How well do first-principles methods describe Rh2MoO6 (P42/mnm)?

Lattice constant c: calculated: DFT-r2SCAN 9.075 Å | expt.: 9.063 Å (diffraction)
Volume: calculated: DFT-PBEsol 10.57 Å³/atom; DFT-PBE 10.95 Å³/atom; PET-OMat-S (machine-learned potential) 10.98 Å³/atom; DFT-HSE06 10.57 Å³/atom; r²SCANh 10.61 Å³/atom; DFT-r2SCAN 10.71 Å³/atom; r²SCAN+rVV10 10.63 Å³/atom; r²SCAN+U 10.71 Å³/atom | expt.: 10.68 Å³/atom (diffraction)
Lattice constant a: calculated: DFT-r2SCAN 4.609 Å | expt.: 4.606 Å (diffraction)